crystal  space group  system  measured  functional  remark  result
ordered Hf0.5Ti0.5Ge0.5Si1.5  C2, #5  -  -  PET-OMat-S (machine-learned potential)  -  cell volume per atom 15.7 Å³/atom
alpha-silver gallium oxide  -  -  a = 2.989, c = 18.534 Å (3-layer polytype, powder)  r²SCAN  -  unit-cell edge length a 2.991 Å; c 18.63 Å
ordered Ge0.25Sn0.5Si0.25O2  P3, #143  -  -  PBE  -  volumetric mass density 3.145 g/cm³; mean nearest-neighbour (NN) spacing 1.733 Å; unit-cell edge length a 5.433 Å; c 9.628 Å; mean separation ⟨d⟩ between silicon and its 4 closest neighbors 1.636 Å; mean separation ⟨d⟩ between tin and its 4 closest neighbors 1.950 Å
InGaSe2  Pmn21  sheet, 2 layers  -  r²SCAN+D4  -  E_vac − E_CBM 4.24 eV
ordered CdS0.1Se0.9  P1, #1  neutral Se self-interstitial (Se_i), 40 atoms per supercell, pure elements as reference  -  rev-vdW-DF2  doubtful: it includes the strain energy of another functional's geometry  energy of formation 1.99 eV
antimony triselenide  Pnma, #62  isolated sheet, 3 monolayers  bulk Sb2Se3 (orthorhombic, Pnma): band gap 1.2 eV  HSE03  -  computed electronic band gap 1.09 eV
InGa2P3 (indium gallium phosphide)  P3m1, #156  -  -  PET-OMat-S (machine-learned potential)  -  formation energy per atom -0.33 eV/atom
Ag5AuInSn intermetallic  I212121, #24  -  -  PET-MAD-S 1.6 (machine-learned potential)  -  GH 16.75 GPa; Hill Young's modulus EH 46.88 GPa; maximum phonon frequency at Γ (simulation cell) 145.5 cm⁻¹; formation energy referenced to the P4/mmm phases of Ag6InSn and Au6InSn -18.20 meV/atom
In2AlSb3 (indium aluminum antimonide)  I-4m2, #119  (100)-oriented surface, 4.5 Å thick film  -  PBE+D3(BJ)  doubtful: it includes the strain energy of another functional's geometry  surface energy σ 0.55 J m⁻²
ordered SrTe0.75Se0.25  Pm-3m, #221  -  -  PET-OMAD-S (machine-learned potential)  -  formation energy per atom -1.80 eV/atom
YTi3O6 (yttrium titanium oxide)  R3, #146  -  -  PBE  -  net spin moment 0.29 μ_B/atom
ordered W0.5Mo0.5S1.5Te0.5  -  isolated sheet  -  PBEsol  -  computed widest band gap in the vicinity of the Fermi level 1.620 eV; computed highest occupied to lowest unoccupied eigenvalue gap 1.620 eV
LiCu2P2 (lithium copper phosphide)  I4/mmm, #139  -  -  LAK  -  D(E) averaged from about 0.4 eV below to about 0.4 eV above EF 0.199 states/eV per atom
AuAlAsBr  Cc, #9  Ga incorporated on the Al sublattice (Ga_Al), 1 of 8 replaced  -  r²SCAN  doubtful: it includes the strain energy of another functional's geometry  substitution energy 0.56 eV
In2NP  P3m1  -  -  PET-MAD-S 1.6 (machine-learned potential)  -  cell volume per atom 20.3 Å³/atom
ordered W0.5Mo0.5N  P3m1, #156  -  -  PBEsol  -  D(E) averaged from about 0.4 eV below to about 0.4 eV above EF 0.398 states/eV per atom
ordered MgTe0.125S0.375Se0.5  R-3m, #166  -  -  PBEsol  -  volumetric mass density 3.836 g/cm³; mean nearest-neighbour (NN) spacing 2.681 Å; unit-cell edge length a 7.660 Å; c 18.76 Å; mean separation ⟨d⟩ between sulfur and its 6 closest neighbors 2.672 Å; mean separation ⟨d⟩ between tellurium and its 6 closest neighbors 2.769 Å
SrYTiB2O7  R3  -  -  SevenNet-0 (machine-learned potential)  -  cell volume per atom 17.4 Å³/atom
NaLi2S3 (sodium lithium sulfide)  Amm2, #38  -  -  PBE+D3(BJ)  -  computed electronic band gap 0.18 eV
CaZnF4  I41/a  (001) surface, 8.2 Å film  -  r²SCAN  -  E_vac − E_CBM 2.82 eV
CoNiRu  Imm2  (010) surface, 8.8 Å film  -  RPBE  -  electron work function 4.87 eV
CSi3  P3m1, #156  neutral Si vacancy (V_Si) (site 5 of 6), (0001) biaxial strain ε = -0.5%, 32-atom cell, Si-rich limit  -  MACE-MPA-0 (machine-learned potential)  -  energy of formation 0.13 eV
Re2C (rhenium carbide)  P63/mmc, #194  -  -  r²SCAN  -  D(E) averaged from about 0.2 eV below to about 0.2 eV above EF 0.216 states/eV per atom
PdSeS  P21/c, #14  (010)-oriented surface, 5.8 Å thick film  -  PBEsol  -  surface energy σ 0.42 J m⁻²